Calculated properties

Formula; Symmetry; System; Theory; Remark; Computed E_g [eV]; experimental value
fcc argon; #225; -; LDA+SOC; -; 8.0; band gap = 14.15 eV
U2RuC2; #139; -; DFT (LDA); -; 0.0; -
C4H15B11Br6Si; #2; -; mTASK; -; 5.1; -
Cr2Ru5Rh5; #47; -; DFT-PBEsol; -; 0.0; -
Ba2TiMoO6; #225; -; PBEsol+DMFT; -; 0.0; -
LuGa3; Pm-3m; -; hybrid DFT (HSE06); -; 0.0; band gap = 0 eV (a metal, no gap)
Sn; Cmcm; -1.5% biaxial strain in the (001) plane; r2SCAN+D3(BJ); doubtful: the gap is so narrow that the bands may be crossed or inverted; 0.1; unstrained Sn (α, Fd-3m): band gap = 0.0 eV (0 K)
PbMn2F6; #162; -; DFT-PBEsol; doubtful: two programs disagree under PBEsol; 1.9; -
Hf5S2Se6Te2; #156; ε_biax = -1.2% in the (0001) plane; HSE06+D3(BJ); -; 0.0; -
α-CF4; C2/c; -; DD-r2SCANH; -; 17.3; -
CsSnI2Br; #47; -; HSE06@PBE; -; 2.1; CsSnI2Br (phase not stated): optical gap = 1.37 eV (Tauc plot)
Sn2GeSe3; #12; Immm ordered phase; MS1; -; 0.0; -